SevenNet-l3i5 (machine-learned potential) predicts that Pb3Hg3S2Se4 (space group Cm, monoclinic) has a lowest optical phonon frequency at Γ (imaginary shown as negative) of 15.96 1/cm.
r2SCAN meta-GGA predicts that CrRuP (space group Pnma, orthorhombic) (under biaxial strain of +0.8% in the (001) plane) has a maximum first-shell bond length around chromium of 3.290 Å and an ε_zz (z normal to the (001) plane) of -0.484 %.
r2SCAN meta-GGA predicts that VCoGe (space group P4/nmm, tetragonal) has a formation enthalpy of 0.0 eV per atom.
HSE06 hybrid DFT gives CuSc4MnSe8 (space group R3m, rhombohedral) a density of states within about 0.4 eV of the Fermi energy of 0.140 states/eV per atom, a spin polarization near E_F of 94.38 % and a largest local magnetic moment (spin contribution) of 4.390 μ_B.
TM gives Ta3Co5 (space group Cmmm) (-1.2% uniaxial strain along [010]) a density of states within about 0.2 eV of the Fermi energy of 0.918 states/eV per atom.
DFT (PBEsol) predicts that Cu2CoSn (space group F-43m, cubic) (using the Au2CoSn cell parameters) has a net magnetic moment μ of 0.3 μ_B/atom.
PBEsol+DMFT gives Ti2Si (space group I4/mcm, tetragonal) (using the Ti2Ge cell parameters) a largest persistent d-electron local moment in the paramagnet of 0.117 μ_B, a max. instantaneous d moment of 1.650 μ_B and a QP mass enhancement of 1.185.
PBEsol+SOC predicts that IrCuC4 (space group Cmmm, orthorhombic) (using the IrCuO4 cell parameters) has a density of states within about 0.2 eV of the Fermi energy of 0.398 states/eV per atom.
r2SCANh gives ordered Cd0.75Hg0.25Te (space group Amm2, orthorhombic) a computed lowest direct band-gap energy E_dir of 1.067 eV. Experimentally, Cd0.75Hg0.25Te (alloy, F-43m) has an optical gap of 1.15 eV (film, electrodeposited as x = 0.72, annealed at 300 C with Hg loss, optical absorption).
EAM (force field) gives Pt2Pd5 (space group C2/m) a lowest optical phonon frequency at Γ (imaginary shown as negative) of 90.05 1/cm.
r2SCAN meta-GGA predicts that Sn2Si4GeC (space group Pm, monoclinic) (under 6 GPa) has a maximum first-shell bond length around silicon of 2.573 Å and a change in cell volume of -6.139 %.
AK13 gives ZnGa3AsTe4 (space group P1) an electron band mass of 0.22 mₑ.
BEEF-vdW predicts that RbBe4As3 (space group P4/mmm, tetragonal) (remark: without LO-TO splitting) has a highest-frequency Γ mode without LO–TO splitting of 545 1/cm.
r2SCAN meta-GGA gives La2Y3ScSe9 (space group P3m1, trigonal) a m_h* (harmonic average over directions) of 0.462 mₑ.
GW (G₀W₀@PBE) gives Ba2CaB2O6 (space group R-3m, rhombohedral) a computed lowest direct band-gap energy E_dir of 6.221 eV.
TASK gives CB4Cl6O (space group R3m, rhombohedral) (remark: doubtful) a m_h* (harmonic average over directions) of 5.403 mₑ.
MN15-L gives ZrTa2Fe3 (space group P4/mmm, tetragonal) (under biaxial strain of +2.4% in the (001) plane) a net magnetic moment μ of 0.5 μ_B/atom.
r2SCAN meta-GGA predicts that CuAl (space group Cmcm) has a crystal density of 5.652 g/cm^3, a ⟨d_NN⟩ of 2.473 Å, an a of 2.821 Å, a b-axis lattice constant of 9.431 Å, a c-axis lattice parameter of 3.998 Å and a Cu-site bond length averaged over the 11 nearest neighbours of 2.600 Å. When CuAl (body-centered orthorhombic) is measured, the density is 5.13 g/cm³.
PET-OMat-S (machine-learned potential) gives Ag2PbHfO4 (space group P-6m2) a V/N of 17 Å³ per atom.
M08-SO predicts that Cd2MgSe3 (space group Immm, orthorhombic) (using the Ca2MgSe3 cell parameters) has a computed bandgap energy of 2.8 eV.
r2SCAN meta-GGA predicts that ScPdNiGa (space group F-43m) has a V/N of 15 Å³ per atom.
PET-OMat-S (machine-learned potential) gives NaAg2TlSe2 (space group P-3m1, trigonal) a formation enthalpy of -0.4 eV per atom.
GLLB-SC predicts that Pb2Zn2SSe3 (space group P3m1, trigonal) has a computed lowest direct band-gap energy E_dir of 2.299 eV.
r2SCAN meta-GGA predicts that Ti8Co7Ir (space group I4/mmm) (at 12 GPa) has an a of 8.328 Å, a c-axis lattice parameter of 5.889 Å, a crystal density of 8.030 g/cm^3, a ⟨d_NN⟩ of 2.527 Å, a minimum first-shell distance around Ti of 2.514 Å and a maximum first-shell bond length around titanium of 2.994 Å.
AM05 gives Ag3SeO3F3 (space group R3) a density of states within about 0.2 eV of the Fermi energy of 0.841 states/eV per atom.
r2SCAN meta-GGA predicts that NaSrSnBiO6 (space group F-43m, cubic) has a crystal density of 6.457 g/cm^3, a ⟨d_NN⟩ of 2.207 Å, an a of 8.191 Å and a Sn-site bond length averaged over the 6 nearest neighbours of 2.031 Å.
rev-vdW-DF2 gives Rh4CuAl5 (space group P4/mmm) a density of states within about 0.2 eV of the Fermi energy of 0.244 states/eV per atom.
TM gives 3R-CaSi2 (space group R-3m) a density of states within about 0.2 eV of the Fermi energy of 0.281 states/eV per atom and a mean Fermi velocity ⟨v_F⟩ of 3.919 10⁵ m/s.
DFT (PBEsol) predicts that scheelite-type KTcO4 (space group I41/a, tetragonal) (under biaxial strain of -1.6% in the (001) plane) has a V/N of 16 Å³ per atom. Experimentally, unstrained KTcO4 (I41/a) has a volume of 16.99 Å³/atom (diffraction).
HSE06 hybrid DFT gives Fe4Pt3Mn (space group Pmmm, orthorhombic) (remark: doubtful: the cell isn't fully relaxed) a density of states within about 0.2 eV of the Fermi energy of 0.280 states/eV per atom, a spin polarization near E_F of -38.33 % and a largest local magnetic moment (spin contribution) of 4.157 μ_B.
MGGAC gives Pt3Se4 (space group R-3m, rhombohedral) (under 1 GPa) a density of states within about 0.2 eV of the Fermi energy of 0.302 states/eV per atom.
HSE06 hybrid DFT gives Cu6SnWSe8 (space group F-43m, cubic) a computed bandgap energy of 1.1 eV.